Calculated properties

We ran SevenNet-l3i5 (machine-learned potential) on CuAu2Sb (Pmmm) and found that its volume is 21.3 Å³/atom.
We ran PET-OMat-S (machine-learned potential) on AgCuCdSiTe4 (I-4) (+1.6% biaxial strain in the (001) plane) and found that its volume is 30.7 Å³/atom.
We ran DFT-LDA on HfZrIr2Co2In2 (P-4m2) and found that its volume is 15.5 Å³/atom.
When Sc3C2Ge (P63/mmc) (biaxial ε∥ = -2.25%, (11-20) plane) is calculated with DFT (PBEsol), the volume is 14.8 Å³/atom.
We ran MACE-MPA-0 (machine-learned potential) on Ba4Bi2S (I4/mmm) and found that its volume is 45.7 Å³/atom.
When MnPt2Ni8 (C2/m) is calculated with DFT (r2SCAN), the volume is 11.8 Å³/atom.
When Mn2Al (I4/mmm) (biaxial ε∥ = +1%, (110) plane) is calculated with DFT (r2SCAN), the volume is 11.4 Å³/atom.
When TiNbMo14 (Cmmm) (-1.5% [001] uniaxial strain) is calculated with DFT (PBEsol), the volume is 15.4 Å³/atom.
When Ca4PbSeI2 (P2/m) is calculated with optB88-vdW, the volume is 33.3 Å³/atom.
When TiMoCN (R3m) (at 6 GPa) is calculated with DFT (r2SCAN), the volume is 9.8 Å³/atom.
When ZnCdTe2 (R3m) is calculated with DFT (r2SCAN), the volume is 31.8 Å³/atom.
When ScNiO3 (Pnma) (spin-unpolarized) is calculated with DFT (r2SCAN), the volume is 9.5 Å³/atom.
When Nb5WCo4 (P4/mmm) (+0.75% [001] uniaxial strain) is calculated with hybrid DFT (HSE06), the volume is 14.5 Å³/atom.
When Zn2HgTe3 (P1) (+1.2% uniaxial strain along [001]) is calculated with hybrid DFT (HSE06), the volume is 28.0 Å³/atom.
We ran PET-OMAD-S (machine-learned potential) on AlInS2 (R3m) and found that its volume is 19.6 Å³/atom.
When CsNaO8BrCl (R3m) is calculated with DFT (r2SCAN), the volume is 16.1 Å³/atom.
We ran DFT (PBEsol) on FeCo3Al2 (P4/mmm) (+0.5% [001] uniaxial strain) and found that its volume is 11.2 Å³/atom.
We ran DFT (PBEsol) on Mn4Co5 (I4/mmm) and found that its volume is 10.9 Å³/atom.
When BaRuSbO6 (P312) is calculated with DFT (PBEsol), the volume is 15.3 Å³/atom.
We ran SG4 on NiAs-type IrSn (P63/mmc) (at 3 GPa) and found that its volume is 18.8 Å³/atom. As measured, IrSn (P63/mmc) at ambient pressure has a volume of 19.05 Å³/atom (diffraction).
We ran DFT-LDA on BeCN2 (I-42d) and found that its volume is 9.0 Å³/atom.
When Hf2GaC (R3m) (under an applied pressure of 8 GPa) is calculated with DFT (PBEsol), the volume is 15.2 Å³/atom.
We ran SevenNet-l3i5+D3(BJ) (machine-learned potential) on C13H10N4O5 (C2) and found that its volume is 9.6 Å³/atom. Experiment gives C13H10N4O5 (C2) a volume of 9.89 Å³/atom (120 K, diffraction).
When Pb4SSe2Te (R3m) (R3m order with 10% unlike pairs) is calculated with SevenNet-l3i5 (machine-learned potential), the volume is 30.6 Å³/atom.
We ran PET-OMAD-S+D3(BJ) (machine-learned potential) on C4H6Cl10Si4 (P-1) (under an applied pressure of 8 GPa) and found that its volume is 13.4 Å³/atom. Measurements on C4H6Cl10Si4 (P-1) at ambient pressure find a volume of 18.94 Å³/atom (293 K, diffraction).
When Ca3Ti2O7 (Cmc21) (+0.75% biaxial strain in the (001) plane) is calculated with PET-OMAD-S (machine-learned potential), the volume is 11.8 Å³/atom.
We ran DFT (PBEsol) on YPd2 (Fd-3m) (remark: doubtful: two programs disagree under PBEsol) and found that its volume is 18.2 Å³/atom.
We ran DFT (PBEsol) on RuCo4Ni3 (Pmm2) and found that its volume is 10.8 Å³/atom.
When high-temperature hexagonal BaAl2O4 (+2.4% [0001] uniaxial strain) is calculated with rigid-ion Morse (force field), the volume is 14.9 Å³/atom. When unstrained BaAl2O4 (P6322) is measured, the volume is 14.88 Å³/atom (diffraction).
We ran DFT (PBEsol) on Li3MgV2Pd18 (I4mm) and found that its volume is 14.2 Å³/atom.
When Cu2ZnGeSTe3 (Amm2) is calculated with DFT (r2SCAN), the volume is 25.0 Å³/atom.
When Re3Pt12Cu (P4/mmm) is calculated with DFT (r2SCAN), the volume is 14.9 Å³/atom.